First-principles data

HSE06@PBE predicts that O1 S1 Sn1 (P2₁3) has a calculated maximum gap around the Fermi energy of 0.846 eV and a calculated energy of the lowest unoccupied state relative to the highest occupied state of 0.846 eV. In experiments on In0.5Ga0.5N (alloy, wurtzite, P63mc), the band gap is 1.75 eV (film, 295 K, optical absorption). DFT (LDA) gives Mg substituting for In in GaInN2 (R-3m) (1 in 7) a calculated maximum gap around the Fermi energy of 0.729 eV and a calculated energy of the lowest unoccupied state relative to the highest occupied state of 0.000 eV. Measurements on Si3N4 (P31c) find an optical gap of 5.6 eV (powder, diffuse reflectance edge). HSE06@PBE gives α-Si₃N₄ a calculated maximum gap around the Fermi energy of 6.132 eV and a calculated energy of the lowest unoccupied state relative to the highest occupied state of 6.132 eV. HSE06@PBE predicts that S1 Se1 Sn1 Zn1 (R3m) has a calculated maximum gap around the Fermi energy of 1.343 eV and a calculated energy of the lowest unoccupied state relative to the highest occupied state of 1.343 eV. Experiment gives undoped Sb2Se3 (orthorhombic, Pnma) a band gap of 1.2 eV. r2SCAN+D3(BJ) predicts that a neutral Se monovacancy (3-fold site) in rhombohedral Sb₂Se₃ (35-atom cell) (remark: doubtful) has a calculated maximum gap around the Fermi energy of 0.280 eV. Measurements on Mg1 O1 (Fm-3m) find a band gap of 7.8 eV (direct). PBEsol0 gives Mg1 O1 a calculated maximum gap around the Fermi energy of 7.201 eV and a calculated energy of the lowest unoccupied state relative to the highest occupied state of 7.201 eV. HSE06@PBE predicts that a neutral O interstitial in alpha-Ga₄GeO₈ (26-atom cell) has a calculated maximum gap around the Fermi energy of 3.182 eV and a calculated energy of the lowest unoccupied state relative to the highest occupied state of 3.182 eV. HSE06@PBE predicts that neutral antisite Al on the In sublattice in Al1 Ga2 In1 P4 (P4̄m2) (32-atom cell) has a calculated maximum gap around the Fermi energy of 2.211 eV and a calculated energy of the lowest unoccupied state relative to the highest occupied state of 2.211 eV.